Calculated properties

Formula	Symmetry	Theory	Remark	Result	expt.
monoclinic Zn2Au2LaLi	C2/m, no. 12	PBEsol	doubtful: it relaxed to a cell whose proportions differ from the given one's by over 8%	atomic volume 19.2 Å3/atom	-
orthorhombic In2AsP	Pmc21, no. 26	PET-OMat-S (machine-learned potential)	-	relative energy E_rel (reference: Cm ordering) -2.182 meV per atom	-
monoclinic WPbBa2O6	C2/m, no. 12	PBEsol	-	VRH shear modulus G 29.28 GPa; modulus of elasticity (Hill average) 80.65 GPa; Hill-averaged Poisson ratio 0.377; v_L (polycrystal) 4.320 km/s; polycrystalline shear wave velocity 1.917 km/s	-
triclinic AlIn5As2P4	P1, no. 1	HSE06	-	atomic volume 25.6 Å3/atom	-
HgMnSSe	Cm	r2SCAN	-	maximum local spin moment 4.433 μ_B	-
moganite (SiO2)	-	BKS (force field)	doubtful	atomic volume 12.1 Å3/atom	volume = 12.67 Å³/atom (298 K, diffraction)
ZrNbSiGe	Pmmm	r2SCAN	-	mean density of states in a window of roughly ±0.2 eV centred on E_F 0.539 states/eV per atom; mean magnitude of the group velocity on the Fermi surface 5.601 10⁵ m/s	-
tetragonal CuNb5	P4/mmm, no. 123	r²SCAN+rVV10	-	atomic volume 16.8 Å3/atom	-